crystal & symmetry & case & functional & remark & atomic volume [Å³ per atom] & measured \\
\hline
orthorhombic InGaAlN$_3$ & I2$_1$2$_1$2$_1$, No. 24 & - & PBEsol & doubtful: a label or description may not fit the structure that was computed & 12 & - \\
monoclinic HfTa$_2$W$_8$ & C2/m, No. 12 & under uniaxial strain of +0.75% in the [001] direction & HSE06 & - & 17 & - \\
tetragonal Cu$_{12}$Zn$_3$Sn & P4/mmm, No. 123 & - & MACE-MPA-0 (machine-learned potential) & - & 13 & - \\
orthorhombic Ga$_2$Al$_2$AsSb$_3$ & Pmm2, No. 25 & Pmm2 ordered phase & HSE06 & - & 27 & - \\
orthorhombic hafnium disulfide (HfS$_2$) & Pca2$_1$, No. 29 & - & HSE06 & - & 19 & - \\
rhombohedral BAl$_4$P$_4$As & R3m, No. 160 & - & PET-OMat-S (machine-learned potential) & - & 20 & - \\
cubic WCo$_7$ & Fm$\bar{3}$m, No. 225 & ε$_{biax}$ = -1% in the (001) plane & EAM (force field) & - & 12 & - \\
rhombohedral KAg$_2$AsCl$_6$ & R$\bar{3}$, No. 148 & - & WC & - & 28 & - \\
C8H8BrNO2 & P21 & at 4 GPa & r2SCAN+D3(BJ) & - & 9 & C8H8BrNO2 (P21) at ambient pressure: volume 10.97 Å³/atom (296 K, diffraction) \\
rhombohedral iron palladium (FePd) & R$\bar{3}$m, No. 166 & - & vdW-DF-cx & - & 13 & - \\
trigonal zinc oxide (ZnO) & P3m1, No. 156 & ε$_{biax}$ = +1.2% in the (0001) plane & PBEsol & - & 12 & unstrained ZnO (P63mc): volume 11.90 Å³/atom (293 K, diffraction) \\
Nb3Ru5Cu4 & Pmmm & - & r²SCAN & - & 14 & - \\
hexagonal Zr$_6$GaP$_2$ & P$\bar{6}$2m, No. 189 & ε$_{biax}$ = -1.5% in the (0001) plane & PET-OMat-S (machine-learned potential) & - & 19 & - \\
hexagonal CsHgNO$_3$Cl$_2$ & P6$_3$/mmc, No. 194 & ε$_{biax}$ = +0.5% in the (10$\bar{1}$0) plane & PBEsol & - & 22 & - \\
ZrSi3 & Pm-3m & - & GAM & - & 14 & - \\
orthorhombic Pd$_5$Cu & Cmmm, No. 65 & ε$_{biax}$ = +1.5% in the (001) plane & r²SCAN & - & 15 & - \\
monoclinic FeCoC & P2/m, No. 10 & parallel spin alignment & LDA & - & 9 & - \\
Ta$_2$GaC MAX phase & - & - & vdW-DF-C09 & - & 14 & - \\
YGe2TaO8 & I-4m2 & +1.5% uniaxial strain along [001] & CHGNet 0.3.0 (machine-learned potential) & - & 12 & - \\
hexagonal HfW$_2$ & P6$_3$/mmc, No. 194 & - & r2SCAN+SOC & - & 18 & HfW2 (Fd-3m): volume 18.08 Å³/atom (diffraction) \\
α-silver gallium oxide & R$\bar{3}$m, No. 166 & - & SCAN0 & - & 12 & AgGaO2 (Pna21): volume 13.59 Å³/atom (293 K, diffraction) \\
monoclinic MgNiPt$_3$S$_5$O$_3$ & Cm, No. 8 & - & PET-OMat-S (machine-learned potential) & - & 17 & - \\
cubic TiWMn$_4$ & F$\bar{4}$3m, No. 216 & - & PBEsol & - & 12 & - \\
tetragonal Ru$_2$AgNiAl$_4$ & P4mm, No. 99 & - & HSE06 & - & 14 & - \\
tetragonal Sc$_5$Co$_4$Cu & P4/mmm, No. 123 & - & SG4 & - & 15 & - \\
trigonal K$_2$TiN$_2$ & P$\bar{3}$m1, No. 164 & ε$_{biax}$ = +1.2% in the (0001) plane & r2SCAN+rVV10 & - & 19 & - \\
tetragonal U$_2$BiN$_2$ & I4/mmm, No. 139 & ε$_{biax}$ = +1.6% in the (001) plane & r²SCAN & - & 20 & unstrained U2BiN2 (I4/mmm): volume 19.37 Å³/atom (diffraction) \\
monoclinic C$_4$H$_6$N$_6$O$_3$ & C2/c, No. 15 & ε$_{biax}$ = +2.4% in the (001) plane & r2SCAN+D3(BJ) & - & 10 & unstrained C4H6N6O3 (C2/c): volume 9.76 Å³/atom (100 K, diffraction) \\
monoclinic Ag$_2$HfSe$_3$ & C2/m, No. 12 & - & r²SCAN & - & 24 & - \\
Ni2B & P63/mmc & - & LDA & - & 9 & Ni2B (I4/mcm): volume 8.82 Å³/atom (diffraction) \\
MgGaSiN3 & Cc & +1% biaxial strain in the (001) plane & HSE06 & - & 11 & - \\
tetragonal NiIn$_5$ & I4/mcm, No. 140 & - & WC & - & 22 & - \\